Simulation summary

| compound | symmetry | system | method | result | expt. |
|---|---|---|---|---|---|
| SnCuLiO$_4$ | #12 | - | DFT-r2SCAN | volume 11.3 Å³ per atom | - |
| BiPtRb | #12 | - | r²SCAN+rVV10 | volume 31.5 Å³ per atom | - |
| CaAg2Au4Sn | R-3m | - | DFT-r2SCAN | states at the Fermi level 0.24 per eV per atom | - |
| Ga$_3$Co$_2$Y | #191 | - | DFT-r2SCAN | reflectance (450 nm) 43 %; reflectance (550 nm) 46 %; reflectance (633 nm) 54 %; reflectance (650 nm) 55 % | - |
| RhAgNa$_2$F$_8$ | #65 | - | DFT-r2SCAN | volume 14.0 Å³ per atom | - |
| Rh$_2$NpSi$_2$ | #139 | - | DFT-r2SCAN | states at Fermi level with spin-orbit coupling 0.59 per eV per atom | - |
| Ga$_6$Ni$_4$Y | #187 | - | DFT-r2SCAN | nearest neighbours (Ni–Ga) 2.39 Å; nearest neighbours (Y–Ga) 3.05 Å | - |
| Al$_2$ZnY$_2$ | #127 | - | DFT-r2SCAN | width of hyperbolic range 0.00 eV; mean interband ε2 from 800 to 2500 nm 37 | - |
| UMo13P9 | P-6m2 | - | DFT-r2SCAN | volume 14.6 Å³ per atom | volume = 14.57 Å³/atom (diffraction) |
| Mn$_3$RbO$_8$ | #12 | - | r²SCAN+U | nearest neighbours (Mn–O) 1.60 Å; nearest neighbours (Rb–O) 2.96 Å | - |
| VLaSrO$_4$ | #9 | - | r²SCAN+U | electrons per atom (filled shells, O 2p) 5.0; band centre from the valence band top (filled shells, O 2p) -3.93 eV | - |
| HfCr$_2$Na$_2$S$_6$ | #12 | - | DFT-r2SCAN | field gradient Vzz (Na) -0.49 ×10²¹ V/m²; field gradient's asymmetry (Na) 0.12; quadrupole coupling size (Na) 1.24 MHz; highest NQR line (Na) 0.621 MHz; field gradient Vzz (Cr) -0.80 ×10²¹ V/m²; field gradient's asymmetry (Cr) 0.46 | - |
| Al$_4$AuIrY$_2$ | #38 | 193Ir Mössbauer resonance | DFT-r2SCAN | isomer shift against Ir metal (Ir) 0.78 mm/s | - |
| RhCuO$_3$ | #65 | - | r²SCAN+U | absorption of a small sphere in water (400 to 700 nm) 15 μm²/μm³; absorption of a small sphere in water (700 to 1350 nm) 9.0 μm²/μm³ | - |
| In$_5$Co$_2$Hf$_4$ | #10 | - | DFT-r2SCAN | sizes of spin moments (with spin-orbit coupling, Co) 0.92 μB | - |
| C24H30Fe4O14 | P-1 | - | r²SCAN + spin-orbit coupling | magnetic anisotropy constant 0.35 MJ/m³; magnetic anisotropy energy 0.35 meV per magnetic atom | - |